{"formula": "CdHg2Zn2Se5", "sg": "R3m", "xc": "r2SCAN meta-GGA", "average volume per atom [Å³/atom]": 26.6}
{"formula": "tetragonal potassium azide", "xc": "r2SCAN meta-GGA", "average volume per atom [Å³/atom]": 16.3, "experiment": "volume = 16.62 Å³/atom (diffraction)"}
{"formula": "LiMgZrAu", "sg": "F-43m", "xc": "SCAN+rVV10", "average volume per atom [Å³/atom]": 17.4}
{"formula": "HfTa2N", "sg": "P4/nmm", "xc": "DFT (PBEsol)", "average volume per atom [Å³/atom]": 14.8}
{"formula": "AuAlS2", "sg": "P2/c", "xc": "r2SCAN meta-GGA", "average volume per atom [Å³/atom]": 18.8}
{"formula": "A15 Mo3Sn", "case": "ε_biax = -2% in the (001) plane", "xc": "CHGNet 0.3.0 (machine-learned potential)", "average volume per atom [Å³/atom]": 16.6}
{"formula": "MgMn2HgTe4", "sg": "Pm", "xc": "DFT (PBEsol)", "remark": "not the ground state", "average volume per atom [Å³/atom]": 32.0}
{"formula": "YIn6GaN8", "sg": "P3m1", "xc": "DFT (PBEsol)", "average volume per atom [Å³/atom]": 15.3}
{"formula": "Cu3Rh4Ge2", "sg": "P-3m1", "xc": "r2SCAN meta-GGA", "average volume per atom [Å³/atom]": 13.0}
{"formula": "HfPtGa", "sg": "P-6m2", "xc": "r2SCAN meta-GGA", "average volume per atom [Å³/atom]": 16.8}
{"formula": "Rb5AuO2Te", "sg": "P4/mmm", "xc": "HISS", "average volume per atom [Å³/atom]": 33.7}
{"formula": "nitrogen (N)", "sg": "P6_3/mmc", "xc": "BEEF-vdW", "average volume per atom [Å³/atom]": 22.0}